First-principles data

Compound & Space group & System & Method & Remark & Result & lab value \\
\hline
tetragonal ordered W0.5Mo0.5Si2 & P4/mmm & (110)-oriented surface, 6.8 Å thin film & PBE & - & vacuum work function 4.24 eV & - \\
cubic FeMn & Pm-3m & - & PBE & doubtful: the average over energy may be far from the value at the Fermi level itself, and can even change the other way & electronic DOS in a window of about ±0.4 eV centered on the Fermi energy 1.266 states/eV per atom & - \\
monoclinic ordered Hf0.5Ti0.5O2 & P2/c & (001)-oriented surface, 10.3 Å thin film & r²SCAN & - & surface energy per unit area 1.27 J m⁻² & - \\
B-niobium pentoxide & - & neutral V_O (next to 3 Nb), 28-atom supercell & PBE & - & average outward relaxation of the first-neighbor shell around the defect 0.048 Å; maximum atomic displacement in the host lattice 0.211 Å & - \\
GaP (gallium phosphide) & - & - & PBE & - & average volume per atom 20.9 Å³/atom & volume 20.24 Å³/atom (diffraction) \\
CdHg3SeSTe2 & Cm & - & LDA & - & bulk modulus K 52 GPa & - \\
SiGe & Cm & - & PBE & - & unit-cell parameter a 6.871 Å; unit-cell parameter b 3.967 Å; lattice parameter c 22.80 Å & - \\
InN (indium nitride) & - & Pb_In, dopant: Pb, 12.5% & PBE & - & unit-cell parameter a 3.609 Å; lattice parameter c 5.858 Å; ⟨d_NN⟩ (dopant site, 4-fold coordination) 2.276 Å; relative variation of the volume per atom 2.820 % & - \\
monoclinic WGeSi & C2/m & neutral Si_Ge, 36-atom supercell & r²SCAN & - & electronic DOS in a window of about ±0.4 eV centered on the Fermi energy 0.152 states/eV per atom & - \\
orthorhombic TaAu3S2Te2 & Cmm2 & Br_S, 1 in every 8, with -0.8% equibiaxial strain parallel to (010) in the ordered crystal's frame & HSE06 & - & calculated widest DOS gap near the Fermi level E_F 1.150 eV; calculated E_LUMO − E_HOMO 0.021 eV; total spin magnetic moment of the cell 1 Bohr magnetons; highest spin magnetic moment among all atomic sites 0.185 Bohr magnetons & - \\
rhombohedral NiPd & R-3m & - & LDA & - & net magnetization 0.49 μ_B/atom & - \\
monoclinic ordered In0.5Al0.25Ga0.25S0.5Se0.5 & Pm & - & MACE-MPA-0+D3(BJ) (machine-learned potential) & - & bulk modulus K 31 GPa & - \\
orthorhombic NbTiSi4 & Amm2 & (010)-oriented surface, 7.0 Å thin film & PBE+D2 & - & electronic DOS in a window of about ±0.2 eV centered on the Fermi energy 0.485 states/eV per atom & - \\
orthorhombic ordered Sn0.5Si0.5O2 & Pmn2_1 & - & MACE-MPA-0 (machine-learned potential) & - & heat of formation -2.16 eV atom⁻¹ & - \\
ZrTi2C3 & P-3m1 & neutral C vacancy (next to 6 Ti), 24-atom cell & r²SCAN & - & electronic DOS in a window of about ±0.4 eV centered on the Fermi energy 0.228 states/eV per atom & - \\
LaLuO3 & P3m1 & (11-20) surface, 3.8 Å film & HSE06@PBE & - & valence band maximum below the vacuum level 5.80 eV & - \\
orthorhombic Cs2ZnBr4 (cesium tetrabromozincate) & Pnma & Te_Br (site 3 of 3), 1 out of 16 & rSCAN & - & total spin magnetic moment of the cell 1 Bohr magnetons; highest spin magnetic moment among all atomic sites 0.451 Bohr magnetons & - \\
hexagonal GaTi2 & P6_3/mmc & - & PET-MAD-S 1.6 (machine-learned potential) & - & average volume per atom 16.0 Å³/atom & volume 16.15 Å³/atom (diffraction) \\
monoclinic ordered Sn0.5GeSi1.5N4 & Pm & Bi_Ge (site 1 of 2), 1 out of 4 & PBEsol & - & unit-cell parameter a 7.925 Å; unit-cell parameter b 3.091 Å; lattice parameter c 7.925 Å; ⟨d_NN⟩ (dopant site, 4-fold coordination) 2.152 Å; relative variation of the volume per atom 3.196 % & - \\
orthorhombic CuSrBaO3 & Imm2 & (010)-oriented surface, 6.0 Å thin film & PBEsol & - & electronic DOS in a window of about ±0.2 eV centered on the Fermi energy 0.360 states/eV per atom & - \\
WSSe & - & neutral V_W in a sheet, 36-atom supercell & rev-vdW-DF2 & doubtful & E_vac − E_CBM 4.82 eV & - \\
PtPd2Hg & C2/m & (010) surface, 5.8 Å film & PBE & - & electronic DOS in a window of about ±0.2 eV centered on the Fermi energy 1.279 states/eV per atom & - \\
rock-salt SrS & Fm-3m & (001) surface, 11.8 Å film & HSEsol & - & calculated lowest direct band-gap energy E_dir 3.282 eV & bulk SrS (NaCl structure, Fm-3m): smallest direct gap 4.83 eV (2 K, at X) \\
orthorhombic FeVB2 & Amm2 & - & r²SCAN & doubtful: it includes the strain energy of another functional's geometry & heat of formation -0.56 eV atom⁻¹ & - \\